Calculated properties

NaCl | LDA | Hill-averaged shear modulus G_H: 17.93 GPa | E_VRH: 45.36 GPa | elastic stiffness c11: 70.71 GPa | elastic stiffness c12: 12.82 GPa | elastic stiffness c44: 12.88 GPa [lab value: shear modulus = 14.76 GPa (rock salt, 300 K, Hill average from single-crystal constants, ultrasonic pulse), Young's modulus = 38 GPa (cubic, 293 K, polycrystal average from single-crystal data), C11 = 48.6 GPa (single crystal, 298 K), C12 = 12.8 GPa (halite, single crystal, 298 K), C44 = 12.8 GPa (cubic, single crystal, 298 K, adiabatic)]
PtLa₂GeO₆ [R3̄, no. 148] | MACE-MPA-0 (machine-learned potential) (remark: without LO-TO splitting) | maximum zone-center phonon frequency (no LO-TO splitting): 539 cm-1
C [Fd-3m] | GW (G0W0 from PBE) | computed minimum direct energy gap: 7.352 eV [lab value: smallest direct gap = 7.3 eV (ultraviolet reflectance with Kramers-Kronig analysis)]
ordered Al₀.₅Ga₀.₅F₃ [R3̄, no. 148] | PBE | lowest ω_opt(Γ) (< 0 if imaginary): 104.3 cm-1 | ⟨ε_∞⟩: 2.106 | polarization-averaged long-wavelength refractive index: 1.451 | optical birefringence (extraordinary minus ordinary): 0.003
Cu₂CaP₂ [I4/mmm, no. 139] | PBE+D3(BJ) | average DOS within approximately ±0.2 eV of the Fermi level: 0.317 states/eV per atom
TiSeTe, sheet, on the lattice of ZrSeTe | optB88-vdW (remark: doubtful: the gap is so narrow that the bands may be crossed or inverted) | computed band gap: 0.07 eV
AuPtSi₂ [P2₁/m, no. 11] | PBEsol (remark: doubtful: it includes the strain energy of another functional's geometry) | formation energy per atom: -0.29 eV per atom
TaWSe₂Te₂ [P3m1, no. 156] | PBE+rVV10L | average DOS within approximately ±0.2 eV of the Fermi level: 0.536 states/eV per atom
SnCSi₆ [P4̄2m, no. 111], -0.5% isotropic strain within the (001) plane | PBE | mean atomic volume: 18.9 Å3/atom
Be2Cd4SeTe5 [Pmm2] | PBEsol | directional harmonic mean hole mass ⟨1/m_h*⟩⁻¹: 0.216 m_0 | Hill-averaged shear modulus G_H: 18.91 GPa | E_VRH: 50.21 GPa | Poisson's ratio ν_H in the Hill approximation: 0.328 | polycrystalline P-wave velocity: 3.604 km/s
Sn₂ZrSiO₈ [Cmm2, no. 35] | PBEsol | directional harmonic mean hole mass ⟨1/m_h*⟩⁻¹: 1.674 m_0
SnTi₃O₈ [C2/m, no. 12], +2.4% equibiaxial strain in (001), other strain components zero | GFN1-xTB (tight binding) | electron band mass: 0.93 m_0
GeSi2C2Sn [Cm], +0.75% biaxial strain in the (100) plane | PBE | length of lattice vector a: 11.50 Å | cell parameter along the b axis: 3.511 Å | c-axis length: 5.140 Å | volumetric mass density: 4.787 g/cc | mean NN distance: 2.041 Å | min. Si–1NN distance: 1.907 Å
BN [P-6m2], started as WC type | r2SCAN (remark: doubtful: it includes the strain energy of another functional's geometry) | ΔE (vs. P6̄m2 phase): 2784 meV per atom
rock-salt ZrN [Fm3̄m, no. 225], -1.6% [001] uniaxial strain | PBEsol | average DOS within approximately ±0.2 eV of the Fermi level: 0.328 states/eV per atom | ⟨v_F⟩: 10.21 10⁵ m/s
TaVSe₄ [P6̄m2, no. 187], +0.8% isotropic strain within the (0001) plane | PBE+D3(BJ) | length of lattice vector a: 3.402 Å | c-axis length: 12.03 Å | volumetric mass density: 7.542 g/cc | mean NN distance: 2.548 Å | min. Se–1NN distance: 2.506 Å | d_max from Se to its first coordination shell: 2.589 Å
MoSeTe [P6̄m2, no. 187] | PBEsol | electron band mass: 0.70 m_0
Li₂SbAsO₆ [R3̄, no. 148], R3̄ configuration, 0% heteroatomic pairs | r2SCAN | total-energy difference E − E(ordered R3): 28.15 meV per atom
AlGaInSb₃ [P3m1, no. 156], +2.25% [11̄00] uniaxial strain | PBEsol | average transverse strain: -0.579 %
LiCl [P63/mmc] | r2SCAN | energy difference ΔE vs. the rock salt (B1) structure: 121.5 meV per atom
TiN | PBE | average DOS within approximately ±0.2 eV of the Fermi level: 0.427 states/eV per atom | ⟨v_F⟩: 6.985 10⁵ m/s | Hill-averaged shear modulus G_H: 189.4 GPa | E_VRH: 463.1 GPa | elastic stiffness c11: 584.3 GPa | elastic stiffness c12: 125.5 GPa [lab value: shear modulus = 192 GPa (cubic), Young's modulus = 345 GPa, C11 = 625 GPa (cubic), C12 = 165 GPa (cubic)]
NbTi₆Sc [P6̄m2, no. 187] | PBE | formation energy per atom: 0.06 eV per atom
Zn₃Mg₃S₅Se [P3m1, no. 156], -0.75% [112̄0] uniaxial strain | PBE | mean atomic volume: 22.1 Å3/atom
GeSb₂Te₄, sheet | PBEsol | computed band gap: 0.33 eV